Computed values

DFT-PBEsol run on AuK₃Rb₂O₂Te (Pmm2, #25) finished: energy of formation = -1.1 eV/atom
DFT-r2SCAN run on Cr3Si-type RhNb₃, +2% biaxial (111) strain at constant perpendicular cell length finished: calculated band gap = 0.0 eV; vs experiment: unstrained RhNb3 (A15, Pm-3n): band gap 0 eV (a metal, no gap)
DFT-HSE06 run on NiPtSi₂ (P4mm, #99) finished: calculated band gap = 0.0 eV
PET-OMat-S+D3(BJ) (machine-learned potential) run on ordered K₀.₅Na₀.₅PbBr₃ (R3, #146), [11̄00] axis strained uniaxially by +2.4% finished: volume = 35 Å³/atom
MACE-MPA-0 (machine-learned potential) run on Al₈CoNb₂ (P4/mmm, #123) finished: lowest optical phonon at the zone centre (negative if imaginary) = 104.5 cm⁻¹
MVS run on Zn₂HgCdMg₂Te₆ (P2, #3) finished: hole mass (harmonic mean over directions) = 0.451 m_e
PET-MAD-S 1.6 (machine-learned potential) run on Au₂AgNa₃F₆ (C2/m, #12) finished: shear modulus (Hill average) = 8.27 GPa, Young's modulus (Hill average) = 23.30 GPa, highest zone-centre vibration of the computed cell = 509.6 cm⁻¹, Poisson's ratio (Hill average) = 0.408, longitudinal speed of sound in a polycrystal = 2.909 km/s, transverse speed of sound in a polycrystal = 1.146 km/s
DFT-PBEsol run on scheelite-type lead molybdenum oxide finished: density = 6.917 g/cm³, mean distance to the nearest neighbour = 1.915 Å, lattice constant a = 5.429 Å, lattice constant c = 11.96 Å, mean distance from Pb to its 8 nearest neighbours = 2.603 Å; vs experiment: density 6.95 g/cm³ (tetragonal 4/m, single crystal), a = 5.435, c = 12.11 Å (wulfenite)
DFT-HSE06 run on Ag₂PdTi (Pmmn, #59) finished: density of states within about 0.2 eV of the Fermi level = 0.532 states/eV per atom
DFT-r2SCAN run on CaSr₂Se₃ (P3̄m1, #164) finished: bulk modulus = 47 GPa
PBE0+SOC run on WBaS₄ (I4₁/a, #88) finished: volume = 29 Å³/atom
vdW-DF-C09 run on In₂ScN₃ (Imm2, #44) finished: energy of formation = -0.8 eV/atom
DFT-PBEsol run on TaMoZn4 (F-43m) finished: volume = 14 Å³/atom
PET-OMat-S (machine-learned potential) run on PdIrHf₂ (Fm3̄m, #225), at the lattice parameters of Hf₂MnPd (remark: without LO-TO splitting) finished: top optical phonon = 149 cm-1
DFT-r2SCAN run on N₂H₈AtCl (F4̄3m, #216), pressurized to 3 GPa (remark: without LO-TO splitting) finished: top optical phonon = 3254 cm-1
PET-MAD-S 1.6+D3(BJ) (machine-learned potential) run on wurtzite beryllium monoxide finished: volume = 7 Å³/atom; vs experiment: volume 6.90 Å³/atom (diffraction)
Vashishta (force field) run on ZB indium monophosphide, applied [001]–[110] shear of +5.4% finished: energy relative to the unstrained cell = 8.470 meV/atom, shear stress = 1.977 GPa
GAM run on ordered Sr₀.₅Ca₁.₅Ag₃In (Pm, #6) finished: density of states within about 0.4 eV of the Fermi level = 0.531 states/eV per atom, energy of mixing from Sr2Ag3In and Ca2Ag3In in the Cm structure = 4.367 meV/atom
DFT-HSE06 run on Sc3GeSe2 (Immm), +3% uniaxial strain along [100] finished: density of states within about 0.2 eV of the Fermi level = 0.259 states/eV per atom, energy relative to the unstrained cell = 7.043 meV/atom, uniaxial stress, positive in tension = 3.653 GPa
PET-OMAD-S (machine-learned potential) run on Al₂In₃NP₄ (R3m, #160) finished: energy of formation = -0.3 eV/atom
DFT (LDA) run on Ag₂Au (Immm, #71) finished: volume = 16 Å³/atom
DFT (LDA) run on Mg2Zn3CdSe2Te4 (C2) finished: mean electron mass = 0.09 m_e
DFT-PBEsol run on Ca2PdAuP2 (P-6m2) finished: volume = 20 Å³/atom
DFT-HSE06 run on IrBa₂H₅ (I4mm, #107) finished: calculated smallest direct gap = 0.738 eV